DFT results

Calculations on Mg2Zn2STe3 (No. 160) with r2SCAN yield a theoretical lowest direct bandgap of 0.945 eV.

With r2SCAN+D3(BJ), we obtain for SnTeS4 (No. 10) ([100], [010] shear strain component = +4.5%) a theoretical lowest direct bandgap of 1.314 eV.

With HSE06, we obtain for ZnInSiN3 (No. 9) (lattice parameters set to ZnInGeN3 values) a theoretical lowest direct bandgap of 2.889 eV and a directionally averaged hole effective mass (harmonic mean) of 0.778 mₑ.

Calculations on Y3ScO6 (No. 146) (uniaxial strain ∥ [0001]: -0.8%) with WC yield a theoretical lowest direct bandgap of 4.566 eV.

Calculations on Sc2SeTe2 (No. 166) (+0.8% (0001) biaxial strain) with sX-LDA yield a theoretical lowest direct bandgap of 1.555 eV.

Calculations on Zr3TiO8 (No. 121) with HSE06 yield a theoretical lowest direct bandgap of 5.254 eV and a directionally averaged hole effective mass (harmonic mean) of 1.617 mₑ.

With DD-r2SCANH, we obtain for Li2TlAsS4 (I-42m) (+1.5% biaxial strain in the (100) plane) a theoretical lowest direct bandgap of 2.979 eV and a median optical transition energy E_med of 7.174 eV.

Calculations on CdZn4O5 (No. 71) (uniaxial strain ∥ [010]: +4.5%) with LDA yield a theoretical lowest direct bandgap of 0.471 eV.

Calculations on C12O12Ru4S4 (No. 217) with HSE06 yield a theoretical lowest direct bandgap of 3.601 eV.

With HSE06, we obtain for TeO3 (tellurium trioxide) (No. 182) a theoretical lowest direct bandgap of 2.080 eV and a median optical transition energy E_med of 9.892 eV.

With r2SCAN, we obtain for rock-salt ScN (Fm-3m) (+1% biaxial strain in the (001) plane, other dimensions held) a theoretical lowest direct bandgap of 1.323 eV. As measured, unstrained ScN (rock-salt, Fm-3m) has a smallest direct gap of 2.1 eV.

With r2SCAN, we obtain for FrK2AgAu2P2 (No. 12) a theoretical lowest direct bandgap of 1.099 eV.

Calculations on LiTlGeF6 (No. 216) with HSE06@PBE yield a theoretical lowest direct bandgap of 5.948 eV.

Calculations on Pb2MgZnSe4 (Pm) with WC yield a theoretical lowest direct bandgap of 1.793 eV.

With r2SCAN, we obtain for wurtzite zinc sulfide (No. 186) a theoretical lowest direct bandgap of 2.790 eV. As measured, it has a band gap of 3.91 eV (2H, 2 K, gap at Gamma).

Calculations on Mg2Hg5STe6 (No. 8) with PBE0-1/3 yield a theoretical lowest direct bandgap of 1.741 eV.

Calculations on RhSnTe (No. 14) with OFR2 yield a theoretical lowest direct bandgap of 0.452 eV.

With PBEsol+D3(BJ), we obtain for CdBi2O4 (No. 12) a theoretical lowest direct bandgap of 1.879 eV.

Calculations on SrCuInS3 (No. 63) (uniaxial strain ∥ [001]: -0.5%) with AK13 yield a theoretical lowest direct bandgap of 1.128 eV.

With HSE06, we obtain for Bi2O2Se (bismuth oxyselenide) (No. 139) (uniaxial strain ∥ [100]: -1.6%) a theoretical lowest direct bandgap of 2.145 eV, a directionally averaged hole effective mass (harmonic mean) of 0.452 mₑ, a ΔE vs. the undeformed cell of 2.097 meV per atom and a uniaxial stress σ (positive in tension) of -2.159 GPa. When unstrained Bi2O2Se (I4/mmm) is measured, the hole mass is 0.3 m_e (single crystal, transverse, ARPES).

Calculations on HfSn4S4Se6 (No. 156) ((0001) biaxial strain, ε∥ = +2%, ε⊥ = 0) with rev-vdW-DF2 yield a theoretical lowest direct bandgap of 0.836 eV.

With PBEsol, we obtain for CsSbTe2 (No. 160) ([0001], [11-20] shear strain component = +3.6%) a theoretical lowest direct bandgap of 1.117 eV.

With PBE0, we obtain for tetragonal zircon BiVO4 (I41/amd) (+2.4% biaxial strain in the (001) plane, other dimensions held) a theoretical lowest direct bandgap of 4.753 eV.

Calculations on C4Se6 (No. 14) with rVV10 yield a theoretical lowest direct bandgap of 1.066 eV.